DFT results

DFT (PBE) predicts that a 2D slab of Pt3SSe5 (remark: doubtful) has a CBM depth below vacuum of 4.14 eV.
r2SCAN meta-GGA gives a sheet of 1T-HfSe2 (P-3m1) (4 layers) a CBM depth below vacuum of 5.08 eV.
DFT (PBEsol) predicts that the (100) surface of In4AlP2As3 (I-4m2) (4.2 Å film) has a CBM depth below vacuum of 3.66 eV.
PBE0@PBE gives the (110) facet of ordered Sn0.25Si0.75 (C2/m, no. 12) (H-capped slab of thickness 11.6 Å) a CBM depth below vacuum of 3.09 eV.
DFT (PBE) predicts that the (100) surface of SnSi2Ge3 (I-4m2) (6.1 Å film, hydrogen-capped) has a CBM depth below vacuum of 3.49 eV.
DFT (PBEsol) predicts that the (11-20) facet of ordered AlP0.5As0.5 (R3m, no. 160) (3.9-Å-thick slab) has a CBM depth below vacuum of 3.82 eV.
r2SCAN meta-GGA gives the (11-20) surface of GaAlSb2 (R3m) (13.2 Å film) a CBM depth below vacuum of 3.99 eV.
PBE+D3 gives a (100) surface slab of SnO2 (tin dioxide) (approximately 11 Å thick) a CBM depth below vacuum of 6.63 eV.
DFT-LDA predicts that the (11-20) facet of SrZn2N2 (P-3m1, no. 164) (3.6-Å-thick slab) has a CBM depth below vacuum of 3.01 eV.
DFT (PBE) gives the (010) surface of ZrTiS4 (P21/m) (3.7 Å film) a CBM depth below vacuum of 5.04 eV.
LAK predicts that the (001) facet of tetragonal barium peroxide (10.1-Å-thick slab) has a CBM depth below vacuum of 1.72 eV.
BLYP gives the (110) facet of indium antimonide-I (9.4-Å-thick slab) a CBM depth below vacuum of 3.71 eV. When it is measured, the electron affinity is 4.59 eV (single crystal, (110) face, photoelectric threshold minus gap).
DFT (PBEsol) gives the (11-20) facet of Mg2AsI (R3m, no. 160) (8.8-Å-thick slab) a CBM depth below vacuum of 3.79 eV.
LAK predicts that the (0001) facet of hexagonal sodium bismuthide (P6_3/mmc, no. 194) (19.3-Å-thick slab) has a CBM depth below vacuum of 2.68 eV.
r2SCAN meta-GGA predicts that a sheet of TiSSe (P63mc) (2 layers) (remark: doubtful) has a CBM depth below vacuum of 5.86 eV.
DFT (PBE) gives the (11-20) facet of ordered GaAs0.4Sb0.6 (R3m, no. 160) (4.2-Å-thick slab) a CBM depth below vacuum of 3.69 eV.
DFT (PBE) gives a (110) surface slab of GaP (gallium phosphide) (approximately 10 Å thick) a CBM depth below vacuum of 4.29 eV.
HSE06@PBE predicts that a 2D slab of ZnI2 (zinc iodide) (P4_2/nmc, no. 137) (1-layer-thick film) has a CBM depth below vacuum of 2.83 eV.
r2SCAN+rVV10 predicts that a 2D slab of Hf2ZrS6 (R-3, no. 148) (2L) has a CBM depth below vacuum of 5.27 eV.
DFT (PBE) predicts that the (0001) facet of AgCu3O2 (R-3m, no. 166) (9.2-Å-thick slab) has a CBM depth below vacuum of 4.44 eV.
r2SCAN meta-GGA gives the (11-20) facet of Pb4SnSe5 (R-3m, no. 166) (8.6-Å-thick slab) a CBM depth below vacuum of 3.57 eV.
DFT-LDA gives the (110) facet of stishovite (silica) (P4_2/mnm, no. 136) (14.7-Å-thick slab) a CBM depth below vacuum of 4.33 eV. In experiments on SiO2 (amorphous), the electron affinity is 0.9 eV (300 K, approximate).
r2SCAN+rVV10 predicts that a sheet of B6C3SeS2 (remark: doubtful) has a CBM depth below vacuum of 3.30 eV.
r2SCAN+D3(BJ) gives a 2D slab of Sn2GeSe6 (P-31m, no. 162) (2L) a CBM depth below vacuum of 5.45 eV.
optB88-vdW predicts that a 2D slab of ordered WSe1.5S0.5 (Cm, no. 8) (1-layer-thick film) (remark: doubtful) has a CBM depth below vacuum of 3.56 eV.
HSE06@PBE predicts that a 2D slab of beta-indium monoselenide (2L) has a CBM depth below vacuum of 4.32 eV. As measured, InSe (layered, R3m) has an electron affinity of 4.45 eV (few layers).
DFT (PBE) predicts that As substituting for Te in a sheet of Al2TeSe (1 in 9) (remark: doubtful) has a CBM depth below vacuum of 4.97 eV.
HSE06 hybrid DFT predicts that a 2D slab of Ge4H (Cl substituted for the outermost H atoms) has a CBM depth below vacuum of 5.56 eV.
HSE06 hybrid DFT predicts that a (110) film of YScN2 (about 10 Å thick ({100} on the underlying cubic axes), with Al for the outermost Y) has a CBM depth below vacuum of 3.72 eV.
DFT (PBEsol) predicts that the (11-20) facet of AgTaO3 (silver tantalate) (R-3c, no. 167) (5.5-Å-thick slab) has a CBM depth below vacuum of 3.44 eV.
PBE+D3(BJ) predicts that a sheet of Sb4SSe2Te3 (Cm) (1 layer) (remark: doubtful) has a CBM depth below vacuum of 4.52 eV.
r2SCAN meta-GGA predicts that the (11-20) surface of Ge5Si2C (P3m1) (3.8 Å film) has a CBM depth below vacuum of 4.42 eV.